DFT results

formula; space group; case; functional; remark; result; experimental value
SnPb3O4; I4mm; -1.2% biaxial strain in the (001) plane; rev-vdW-DF2; -; lattice strain perpendicular to the (001) planes 1.755 %; -
PtSn₄; Ccce, No. 68; under biaxial strain of +1% in the (001) plane; rev-vdW-DF2; -; V/N 24.5 Å3/atom; unstrained PtSn4 (Ccce): volume 23.39 Å³/atom (diffraction)
rh-In₂O₃; -; under biaxial strain of -2% in the (0001) plane; LDA; -; calculated minimum direct energy gap 1.170 eV; unstrained In2O3 (bixbyite, Ia-3): band gap 2.9 eV
orthorhombic perovskite LaInO₃; -; -; HSE06@PBE; -; calculated minimum direct energy gap 4.041 eV; -
B2 CsAu; -; 4 GPa; GLLB-SC; -; effective mass of electrons 0.24 mₑ; -
In2GaAlP4; P-4m2; +1% biaxial strain in the (001) plane; PET-OMat-S (machine-learned potential); -; "strain energy per atom 1.496 meV/atom; half-trace of the in-plane stress tensor (compression negative) 1.009 GPa"; -
MgAl₂S₂Se₂; I4₁md, No. 109; -; LDA; -; orientationally averaged effective hole mass (harmonic average) 0.465 mₑ; -
CdMnTe₂; P4/mmm, No. 123; -; WC; not the ground state; "electronic DOS in a window of about ±0.2 eV centered on the Fermi energy 0.312 states/eV per atom; average Fermi velocity 5.755 10⁵ m/s; spin polarization near the Fermi level 42.70 %; maximum atom-resolved spin moment 4.320 Bohr magnetons"; -